1. Ba<sub>2</sub>Pb<sub>2</sub>As<sub>2</sub>O (space group I4/mmm): r2SCAN+rVV10 calculated bandgap energy 0.0 eV
2. TiRuCu (space group I4mm): DFT-PBEsol calculated bandgap energy 0.0 eV
3. MnFe<sub>2</sub>CoNi (space group Fmm2), under uniaxial strain of -1% in the [010] direction: DFT-HSE06 calculated bandgap energy 0.0 eV
4. SrCuAsF (space group P4/nmm): DFT-HSE06 calculated bandgap energy 0.0 eV
5. Hf3SSeTe4 (space group No. 156), at 4 GPa: HSE06+D3(BJ) calculated bandgap energy 0.0 eV
6. Ca<sub>2</sub>Cu<sub>2</sub>Cr<sub>2</sub>TeS<sub>5</sub> (space group Pm): GW (G0W0@r2SCAN) calculated bandgap energy 1.3 eV
7. Cs<sub>2</sub>Cu<sub>2</sub>ZrTe<sub>4</sub> (space group C222): DFT-HSE06 calculated bandgap energy 2.0 eV
8. MgCN<sub>2</sub> (space group R-3m), under uniaxial strain of -2% in the [0001] direction: DFT-HSE06 calculated bandgap energy 5.4 eV
9. Li2YbGdF8 (space group I-4): r2SCAN0 (remark: 4f levels left out) calculated bandgap energy 11.4 eV
10. Pb<sub>3</sub>CdSe<sub>4</sub> (space group P4/mmm), under uniaxial strain of -3% in the [110] direction: DFT-HSE06 (remark: doubtful) calculated bandgap energy 0.2 eV
11. Pt6AgAu (space group P4/mmm), +3% biaxial strain in the (001) plane: DFT-PBEsol calculated bandgap energy 0.0 eV
12. Hf<sub>6</sub>Zn<sub>4</sub>CdSi (space group Cmmm): DFT-HSE06 calculated bandgap energy 0.0 eV
13. C<sub>6</sub>H<sub>5</sub>FN<sub>2</sub>O<sub>2</sub> (space group P2<sub>1</sub>/c): rVV10 calculated bandgap energy 2.3 eV
14. Ga2Al3N3P2 (space group R3m): DFT-HSE06 calculated bandgap energy 0.0 eV
15. ZrV<sub>2</sub>S<sub>4</sub> (space group Cm), at the lattice parameters of ZrV<sub>2</sub>Se<sub>4</sub>: DFT-PBEsol calculated bandgap energy 0.0 eV
16. Mo4AlGeC2 (space group P-6m2), -2.4% biaxial strain in the (10-10) plane: HSEsol calculated bandgap energy 0.0 eV
17. Zr<sub>5</sub>AlC<sub>2</sub> (space group P-6m2): optB88-vdW calculated bandgap energy 0.0 eV
18. ScZr4TiSn4 (space group P4/m): DFT-PBEsol calculated bandgap energy 0.0 eV
19. HfPd<sub>8</sub> (space group I4/mmm), under uniaxial strain of +2% in the [001] direction: DFT-PBEsol calculated bandgap energy 0.0 eV
20. ZnV2O6 (space group C2): DFT-HSE06 calculated bandgap energy 4.1 eV; vs experiment: optical gap 2.09 eV (from a Tauc plot for an indirect gap, at an unstated temperature, by diffuse reflectance, on a powder)
21. BaAg<sub>2</sub>SnSe<sub>3</sub>Te (space group P1), -2% (001) biaxial strain: vdW-DF2 calculated bandgap energy 0.2 eV
22. K<sub>2</sub>Al<sub>2</sub>Se<sub>3</sub>S (space group Pm): TPSSh calculated bandgap energy 3.8 eV
23. Sc2PdSb3 (space group P-4m2), +0.75% biaxial strain in the (001) plane: DFT-PBEsol calculated bandgap energy 0.0 eV
24. Na<sub>2</sub>ZrSeO<sub>6</sub> (space group R-3), +2% (0001) biaxial strain: DFT-HSE06 calculated bandgap energy 3.6 eV